DFT results

Task: estimate the r2SCAN result for orthorhombic OsMn in #51.
Answer: maximum on-site magnetic moment 3.20 Bohr magnetons, μ_0M_s 0.00 T, spin polarization ratio at the Fermi energy (absolute value) 0.00 % and magnetic energy difference ΔE = E_other − EFM (lowest-energy other order) -15 meV per magnetic atom

Experiment gives Li2NiW2O8 (P-1) an ordered moment of 1.8 μB (triclinic, for Ni, 1.5 K, neutron powder diffraction).
Q: What does r2SCAN+U give for Li2NiW2O8 in P-1?
A: The maximum on-site magnetic moment is 1.71 Bohr magnetons, the μ_0M_s is 0.00 T and the magnetic energy difference ΔE = E_other − EFM (lowest-energy other order) is -4 meV per magnetic atom.

Task: estimate the r2SCAN result for Ti3AuO in Pm-3m.
Answer: maximum on-site magnetic moment 0.40 Bohr magnetons, μ_0M_s 0.32 T, spin polarization ratio at the Fermi energy (absolute value) 56 % and magnetic energy difference ΔE = E_other − EFM (lowest-energy other order) 16 meV per magnetic atom

Q: What does r2SCAN+rVV10 give for monoclinic MnNi₂Te₃ in #11 (remark: the magnetic order is undecided)?
A: The maximum on-site magnetic moment is 3.80 Bohr magnetons, the μ_0M_s is 0.21 T, the spin polarization ratio at the Fermi energy (absolute value) is 40 % and the magnetic energy difference ΔE = E_other − EFM (lowest-energy other order) is -2 meV per magnetic atom.